When TaV3C (space group Pnma) is calculated with PBEsol, the formation energy per atom is -0.35 eV atom⁻¹.

We ran r2SCAN+rVV10 on RbAg3Te2 (space group C2/m) and found that its formation energy per atom is -0.45 eV atom⁻¹.

We ran r2SCAN on hexagonal Co<sub>7</sub>Y<sub>2</sub>B<sub>3</sub> (space group P6/mmm, No. 191) and found that its formation energy per atom is -0.31 eV atom⁻¹.

As measured, YF3 (Pnma) has a formation enthalpy of -1718.8 kJ/mol (298 K). When orthorhombic yttrium fluoride (space group Immm, No. 71) is calculated with r2SCAN, the formation energy per atom is -4.36 eV atom⁻¹.

We ran r2SCAN on cubic Al<sub>6</sub>Ca<sub>4</sub>O<sub>12</sub>Te (space group I-43m, No. 217) and found that its formation energy per atom is -3.22 eV atom⁻¹.

When monoclinic Ge<sub>2</sub>TeSe (space group Pm, No. 6) is calculated with r2SCAN+rVV10, the formation energy per atom is -0.10 eV atom⁻¹.

In experiments on RbCdBr3 (Pnma), the formation enthalpy is -727 kJ/mol (by solution calorimetry). When RbCdBr3 (space group Pnma) is calculated with r2SCAN, the formation energy per atom is -1.47 eV atom⁻¹.

When triclinic Cu<sub>20</sub>CrO<sub>40</sub>As<sub>7</sub> (space group P1, No. 1) is calculated with r2SCAN+U, the formation energy per atom is -1.09 eV atom⁻¹.

When In2Ga3P3S3 (space group Pmm2) is calculated with HSE06, the formation energy per atom is -0.57 eV atom⁻¹.

When monoclinic TaMgNdSrO<sub>6</sub> (space group Pc, No. 7) is calculated with r2SCAN, the formation energy per atom is -3.39 eV atom⁻¹.

We ran r2SCAN on trigonal Mg<sub>2</sub>SrN<sub>2</sub> (space group P-3m1, No. 164) and found that its formation energy per atom is -0.87 eV atom⁻¹.

When ZnGa10O16 (space group R3m) is calculated with r2SCAN, the formation energy per atom is -2.03 eV atom⁻¹.

When triclinic Hg<sub>7</sub>AgAs<sub>16</sub> (space group P1, No. 1) is calculated with r2SCAN+rVV10, the formation energy per atom is 0.07 eV atom⁻¹.

We ran r2SCAN on monoclinic IrMn<sub>3</sub>Sc<sub>2</sub> (space group C2/m, No. 12) and found that its formation energy per atom is -0.47 eV atom⁻¹.

When monoclinic Ba<sub>2</sub>C (space group C2/m, No. 12) is calculated with r2SCAN, the formation energy per atom is 0.47 eV atom⁻¹.

Experiment gives NbOBr3 (phase not stated) a formation enthalpy of -1.555 eV/atom (298 K). When NbOBr3 (space group P-421m) is calculated with r2SCAN+rVV10, the formation energy per atom is -1.57 eV atom⁻¹.

We ran r2SCAN on orthorhombic CoCrP (space group Pnma, No. 62) and found that its formation energy per atom is -0.24 eV atom⁻¹.

When EuGe2-type strontium digermanide is calculated with r2SCAN, the formation energy per atom is -0.58 eV atom⁻¹.

When tetragonal BeLiAs (space group P4/nmm, No. 129) is calculated with r2SCAN, the formation energy per atom is -0.58 eV atom⁻¹.

When cubic PbZrO3 (space group Pm-3m) is calculated with B3LYP, the formation energy per atom is -2.65 eV atom⁻¹.

We ran r2SCAN on YPd5Sb (space group P4/mmm) and found that its formation energy per atom is -0.71 eV atom⁻¹.

Experiment gives In4Te3 (Pnnm) a formation enthalpy of -235.5 kJ/mol (powder, 298.15 K, bomb calorimetry of the reaction with Te to InTe). When orthorhombic tetraindium tritelluride (space group Pnnm, No. 58) is calculated with HSE06, the formation energy per atom is -0.37 eV atom⁻¹.

We ran r2SCAN on rhombohedral MoHgTe<sub>2</sub> (space group R3m, No. 160) and found that its formation energy per atom is -0.20 eV atom⁻¹.

We ran r2SCAN on monoclinic LaSbO<sub>3</sub> (space group P2<sub>1</sub>/m, No. 11) and found that its formation energy per atom is -2.57 eV atom⁻¹.

We ran HSE06 on tetragonal yttrium chromate(V) (space group I4<sub>1</sub>/amd, No. 141) and found that its formation energy per atom is -2.59 eV atom⁻¹.

When rhombohedral ZnRh<sub>4</sub>Sc<sub>3</sub> (space group R-3m, No. 166) is calculated with r2SCAN, the formation energy per atom is -0.97 eV atom⁻¹.

When NdGaTe2 (space group Pmc21) is calculated with r2SCAN+rVV10, the formation energy per atom is -1.13 eV atom⁻¹.

When Mg3Ir4Sn (space group I4/mmm) is calculated with r2SCAN, the formation energy per atom is -0.41 eV atom⁻¹.

When monoclinic Cu<sub>3</sub>Na<sub>2</sub>O<sub>6</sub> (space group C2/m, No. 12) is calculated with r2SCAN, the formation energy per atom is -0.91 eV atom⁻¹.

When hexagonal Cd<sub>3</sub>Rh<sub>2</sub>Y<sub>3</sub> (space group P-62m, No. 189) is calculated with r2SCAN, the formation energy per atom is -0.61 eV atom⁻¹.

When trigonal manganese antimonate (space group P321, No. 150) is calculated with HSE06, the formation energy per atom is -1.56 eV atom⁻¹.

When triclinic Be<sub>7</sub>Cd<sub>16</sub>PbO<sub>24</sub> (space group P1, No. 1) (NM calculation) is calculated with r2SCANh, the formation energy per atom is -1.63 eV atom⁻¹.